Calculated properties

DFT (r2SCAN) gives GaAgSc (space group Imm2) a unit-cell edge length a of 4.450 Å, a unit-cell edge length b of 6.489 Å, a lattice parameter c of 7.683 Å, a ρ_calc of 6.664 g/cm³ and a mean nearest-neighbour (NN) spacing of 2.705 Å.

PET-OMat-S (machine-learned potential) gives RuZr2Si2 (space group Immm) (ε_[001] = +1%, uniaxial) a minimum optical phonon frequency ω_min at the Γ point (imaginary modes negative) of 154.7 cm-1.

TASK gives Zn2SSe (space group P63mc) a computed direct band gap of 3.095 eV.

DFT-LDA predicts that chalcopyrite GaCuSe2 has an average volume per atom of 21.1 A^3/atom. In the lab, it shows a volume of 21.76 Å³/atom (293 K, diffraction).

r2SCAN+rVV10 gives Ni3CoFe (space group Cm) a net magnetic moment μ of 1.34 μ_B/atom.

DFT (r2SCAN) predicts that Pb3O4 (space group Pbam) has an average volume per atom of 17.0 A^3/atom. Measurements on Pb3O4 (P42/mbc) find a volume of 18.20 Å³/atom (293 K, diffraction).

DFT (r2SCAN) gives ordered TiPtSn0.5Si0.5 (space group P-4m2) a hole effective mass (harmonic mean over directions) of 0.708 m₀.

DFT (r2SCAN) gives Ga3AlNP3 (space group Pmm2) a unit-cell edge length a of 3.704 Å, a unit-cell edge length b of 3.707 Å, a lattice parameter c of 10.37 Å, a ρ_calc of 4.002 g/cm³ and a mean nearest-neighbour (NN) spacing of 2.236 Å.

rev-vdW-DF2 predicts that SnZrS4 (space group P-3m1) (periodic 1/1 multilayer) has an average lattice thermal conductivity at 300 K of 9.818 W m⁻¹ K⁻¹, a κ_L (⊥ c, 300 K) of 13.77 W m⁻¹ K⁻¹ and a directionally averaged lattice thermal conductivity at 300 K without isotope scattering of 10.02 W m⁻¹ K⁻¹.

PBEsol+DMFT predicts that Cu5Cr (space group P4/mmm) (cell parameters taken from CrNi5) has a max. long-lived d moment (PM state) of 0.738 μ_B, a largest instantaneous d-shell magnetic moment of 2.211 μ_B and a quasiparticle mass enhancement of 1.425.

optB88-vdW gives YSeI (space group Pmmn) ((001) biaxial strain, ε = -1%) a computed direct band gap of 2.082 eV.

DFT (r2SCAN) gives ReTi2Hf (space group Immm) a minimum optical phonon frequency ω_min at the Γ point (imaginary modes negative) of 105.1 cm-1.

PET-OMAD-S (machine-learned potential) predicts that Ga5AlN2Sb4 (space group P3m1) has an average volume per atom of 22.4 A^3/atom.

PET-OMAD-S (machine-learned potential) predicts that Mg3ZnSeTe3 (space group Cm) (+1.5% biaxial strain in the (100) plane, other dimensions held) has a minimum optical phonon frequency ω_min at the Γ point (imaginary modes negative) of 36.74 cm-1.

SG4 gives Rh2ZrSc (space group Fm-3m) a minimum optical phonon frequency ω_min at the Γ point (imaginary modes negative) of 126.5 cm-1.

SevenNet-l3i5 (machine-learned potential) gives Fe3SnGe2 (space group P6/mmm) (ε_[11-20] = -0.5%, uniaxial) an energy difference ΔE with respect to the unstrained lattice of 0.157 meV per atom and an applied uniaxial stress (σ > 0 for tension) of -0.674 GPa.